Calculated properties

When BiRuTi$_{2}$O$_{6}$ (R3) is calculated with PBE, the mean density of states in a window of roughly ±0.2 eV centred on E$_{F}$ is 0.325 states/eV per atom.
We ran SevenNet-0 (machine-learned potential) on PtTe (P6$_{3}$/mmc) and found that its atomic volume is 22.3 Å³/atom. Experiment gives it a volume of 19.93 Å³/atom (diffraction).
We ran PET-MAD-S 1.6 (machine-learned potential) on Pb$_{2}$SeTe (R$\bar{3}$m) (+1% isotropic strain within the (0001) plane) and found that its atomic volume is 32.6 Å³/atom.
We ran LDA on TiZrGe$_{2}$ (P$\bar{6}$m2) and found that its calculated band gap is 0.00 eV.
When GeSi$_{2}$N$_{4}$ (Cc) (+2% isotropic strain within the (001) plane) is calculated with PBEsol+D3(BJ) (remark: doubtful), the harmonic average of the effective mass of holes over crystal directions is 1.259 m_0.
We ran PET-MAD-S 1.6+D3(BJ) (machine-learned potential) on Sb$_{2}$Se$_{3}$ (Pnma) (+3% strain applied along the [010] axis) and found that its atomic volume is 28.1 Å³/atom. Experimentally, unstrained Sb2Se3 (Pnma) has a volume of 27.09 Å³/atom (diffraction).
We ran MACE-MPA-0 (machine-learned potential) on TiTaRu2 (P4/mmm) (remark: without LO-TO splitting) and found that its highest phonon wavenumber at q = 0 (without LO–TO splitting) is 269 1/cm.
When face-centered cubic Ru is calculated with PBE, the D$_{calc}$ is 12.18 g/cm3, the mean nearest-neighbor separation is 2.691 Å, the lattice parameter a is 3.805 Å and the mean Ru-site bond distance (CN = 12) is 2.691 Å. Measurements on Ru (hcp, P63/mmc) find a density of 12.2 g/cm³ (293 K).
We ran PBE on Sc$_{3}$BSn (Pm$\bar{3}$m) (lattice fixed to that of Sc$_{3}$BPb) and found that its longitudinal wave velocity of the polycrystalline aggregate is 6.223 km s⁻¹, its polycrystalline shear wave velocity is 3.934 km s⁻¹ and its θ$_{D}$ from elastic constants is 470.2 K.
When Ru$_{3}$Ir (Pmm2) (-1.5% isotropic strain within the (010) plane) is calculated with PBEsol, the atomic volume is 13.2 Å³/atom.
When Fe2RhNi (P4/mmm) is calculated with WC, the mean density of states in a window of roughly ±0.2 eV centred on E$_{F}$ is 1.020 states/eV per atom, the spin polarization around the Fermi energy is -72.01 % and the maximum site-projected spin moment is 3.177 μB.
We ran PBE on La$_{2}$ScAlO$_{6}$ (P4/mmm) (at 4 GPa) and found that its harmonic average of the effective mass of holes over crystal directions is 0.760 m_0.
When HgCd$_{2}$O$_{3}$ (Cm) is calculated with PBE, the D$_{calc}$ is 7.444 g/cm3, the mean nearest-neighbor separation is 2.234 Å, the lattice parameter a is 13.38 Å, the cell parameter along the b axis is 3.716 Å, the c-axis lattice parameter is 8.738 Å and the angle between the a and c axes of the conventional cell is 103.5 deg.
When KSrI$_{3}$ (P4/mbm) is calculated with rSCAN, the calculated band gap is 4.02 eV.
When Co$_{2}$ZrSi$_{2}$ (I4/mmm) (-0.75% strain applied along the [110] axis) is calculated with SevenNet-0 (machine-learned potential), the energy difference ΔE with respect to the unstrained lattice is 0.394 meV per atom and the applied uniaxial stress (σ > 0 for tension) is -1.251 GPa.
We ran vdW-DF-cx on AuAg$_{9}$InBi (Pm) and found that its mean density of states in a window of roughly ±0.4 eV centred on E$_{F}$ is 0.275 states/eV per atom.
When SnSiGe$_{2}$ (Pmm2) (at 1 GPa) is calculated with PBE (remark: doubtful; without LO-TO splitting), the highest phonon wavenumber at q = 0 (without LO–TO splitting) is 342 1/cm.
When spinel ZnCr$_{2}$S$_{4}$ (-1.5% strain applied along the [001] axis) is calculated with WC, the total magnetic moment per atom is 0.86 μB per atom. As measured, unstrained ZnCr2S4 (Fd-3m) has a saturation moment per atom of 0.8571 μB (single crystal, in a saturating field, 1.5 K, pulsed-field magnetisation).
When delta-WN (at 16 GPa) is calculated with PBE (remark: without LO-TO splitting), the highest phonon wavenumber at q = 0 (without LO–TO splitting) is 508 1/cm.
When ilmenite AgBiO$_{3}$ (+3.6% strain applied along the [0001] axis) is calculated with r²SCAN, the atomic volume is 15.0 Å³/atom. Experimentally, unstrained AgBiO3 (R-3) has a volume of 14.81 Å³/atom (diffraction).
When ThPt$_{3}$ (Pm$\bar{3}$m) is calculated with SevenNet-0 (machine-learned potential), the ΔH$_{f}$ is -1.07 eV/atom.
We ran r²SCAN on MnFe$_{2}$Pt$_{3}$ (P2/m) and found that its total magnetic moment per atom is 1.90 μB per atom.
When InGaBi2 (P4/mmm) (+3% biaxial strain in the (001) plane) is calculated with PET-OMat-S (machine-learned potential) (remark: doubtful: it relaxed to a cell whose proportions differ from the given one's by over 8%), the energy difference ΔE with respect to the unstrained lattice is 7.422 meV per atom and the mean in-plane normal stress in the tension-positive convention is 1.394 GPa.
When wurtzite AlAs (P63mc) is calculated with PBEsol+D3, the atomic volume is 22.9 Å³/atom. When AlAs (F-43m) is measured, the volume is 22.67 Å³/atom (diffraction).